Calculations on Ta₃Mo (P4/mmm, tetragonal) (-2.25% biaxial strain in (001), no Poisson relaxation) with DFT-LDA yield an average DOS within approximately ±0.2 eV of the Fermi level of 1.027 states/eV per atom, an energy difference ΔE with respect to the unstrained lattice of 29.68 meV/atom and a direction-averaged in-plane stress σ_ip (positive for tension) of -13.14 GPa.

With PBE+D3(BJ), we obtain for In₂AlAs₃ (I4̄m2, tetragonal) ((110) biaxial strain, ε = -3.6%) a volume per atom of 25.4 Å^3/atom.

With PBE+D3(BJ), we obtain for BiSeBr (Pnma, orthorhombic) (-0.8% [100] uniaxial strain) a cell length a of 8.154 Å, a b lattice parameter of 4.108 Å, a unit-cell parameter c of 10.46 Å, a ρ of 6.976 g cm⁻³, a ⟨d_NN⟩ of 2.865 Å and a shortest Br–X distance (X in the first shell) of 3.076 Å. Measurements on BiSeBr (Pnma) find a = 8.214, b = 4.108, c = 10.477 Å (powder XRD, on the paper's own axes). Measurements on unstrained BiSeBr (Pnma) find a density of 6.94 g/cm³ (298 K, X-ray).

With r2SCAN0, we obtain for SnGeSi₆ (Cm, monoclinic) (Cm-ordered, unlike-pair fraction 50%) a calculated E_gap of 1.57 eV.